Computed values

PBE0@PBE run on Pt₃Mg₂O₈ [R3̄m], +3% isotropic strain within the (101̄0) plane finished: calculated band-gap energy = 4.11 eV
DFT (PBE) run on MnZnLi₂O₄ [P6̄m2] finished: formation energy = -1.66 eV/atom
SCAN run on CoPtTi₂ [P4/mmm] (remark: doubtful: it includes the strain energy of another functional's geometry) finished: formation energy = -0.69 eV/atom
SCAN run on AlB2-type HfB₂, under uniaxial strain of +0.8% in the [0001] direction finished: volume = 9.8 Å^3/atom [measured: unstrained HfB2 (P6/mmm): volume 9.90 Å³/atom (diffraction)]
DFT (PBEsol) run on Fe2P-type FeMnP finished: formation energy = -0.63 eV/atom
DFT (PBE) run on Mn₂ScLaO₆ [P3̄m1], keeping the LuScMn₂O₆ lattice finished: net magnetic moment μ = 0.79 μ_B/atom
GFN1-xTB (tight binding) run on InGa5N6 [Cm], +1% biaxial strain in the (001) plane finished: strain energy = 1.363 meV atom⁻¹, average of the two in-plane principal stresses (tension taken as positive) = 1.574 GPa
SCAN run on BiI [Pm-3m] (remark: doubtful: it includes the strain energy of another functional's geometry) finished: total energy with respect to the C2/m structure = 645.2 meV atom⁻¹
PBE+D3(BJ) run on SnSeTe [P3m1], under uniaxial strain of -1.5% in the [11̄00] direction finished: volume = 27.0 Å^3/atom
DFT (PBEsol) run on Ru₄Rh [R3̄m] finished: density = 12.58 g cm⁻³, ⟨dNN⟩ = 2.638 Å, unit-cell parameter a = 2.665 Å, unit-cell edge length c = 32.67 Å, average Ru-site bond length (12 nearest neighbors) = 2.662 Å
DFT (PBE) run on PtCo [Pm3̄m] (remark: without LO-TO splitting) finished: maximum zone-center phonon frequency (no LO-TO splitting) = 200 cm^-1
PBE+D3(BJ) run on ReMoS₃Te [P3m1], -1.5% isotropic strain within the (0001) plane finished: unit-cell parameter a = 3.128 Å, unit-cell edge length c = 12.79 Å, density = 7.751 g cm⁻³, ⟨dNN⟩ = 2.447 Å, min. Re–1NN distance = 2.346 Å, longest Re–neighbour distance in the first coordination sphere = 2.346 Å
PBE0@PBE run on Pb₂O₃ [Cmcm], under uniaxial strain of +2% in the [100] direction finished: calculated band-gap energy = 2.23 eV
DFT (PBE) run on In₃Sc₂Y₃N₈ [Pm], under uniaxial strain of +1.5% in the [010] direction finished: me* = 0.24 m₀
SevenNet-l3i5 (machine-learned potential) run on Ag₄As₄Se₇S [R3m] (remark: without LO-TO splitting) finished: maximum zone-center phonon frequency (no LO-TO splitting) = 241 cm^-1
DFT (PBE) run on zinc blende AlN, -2% isotropic strain within the (111) plane finished: volume = 10.3 Å^3/atom [measured: unstrained AlN (P63mc): volume 10.43 Å³/atom (diffraction)]
PBE+U run on Gd4Pd4Ge3 [C2/c] finished: unit-cell parameter a = 21.59 Å, unit-cell edge length b = 5.625 Å, unit-cell edge length c = 7.967 Å, angle between the a and c axes of the conventional cell = 109.3 degrees
HSE06@PBE run on rhombohedral In₂O₃, +2.4% isotropic strain within the (0001) plane finished: calculated band-gap energy = 2.09 eV [measured: unstrained In2O3 (corundum (α), R-3c): optical gap 3.7 eV]
DFT (PBE) run on SnSe₂, isolated sheet finished: formation energy = -0.34 eV/atom
GFN1-xTB (tight binding) run on Ge₂Si [I4/mmm] (remark: doubtful: the cell is unstable against strain in DFT) finished: bulk elastic modulus = 43 GPa
PBE+D3(BJ) run on WS2 [P63/mmc], -1.5% biaxial strain in the (0001) plane finished: lowest q = 0 optical phonon frequency ν_opt (minus sign if imaginary) = 30.70 cm^-1, ⟨ε∞⟩ = 11.53, directionally averaged long-wavelength refractive index = 3.395, linear birefringence (e-ray index minus o-ray index) = -1.104 [measured: WS2 (P63/mmc): size of the birefringence 1.31 (roughly, optically negative, for light of 1,550 nm, by spectroscopic ellipsometry, on exfoliated multilayer flakes); unstrained WS2 (3R, R3m): electronic permittivity 6.8 (along c, from reflectance at 0.83 um, at liquid-nitrogen temperature); unstrained WS2 (layered, uniaxial, P63/mmc): refractive index 2.44 (at 1550 nm, along c, spectroscopic ellipsometry)]
r2SCAN meta-GGA run on TaHfC₂ [Cm] finished: electronic DOS in a window of about ±0.4 eV centered on the Fermi energy = 0.241 states/eV per atom
WC run on AlGaO₃ [I4/mcm] (remark: doubtful: it includes the strain energy of another functional's geometry) finished: formation energy = -2.06 eV/atom
DFT (PBE) run on ZnCdGeO₄ [Imma], keeping the CdZnSnO₄ lattice finished: direction-averaged hole mass mh (harmonic mean) = 1.206 m₀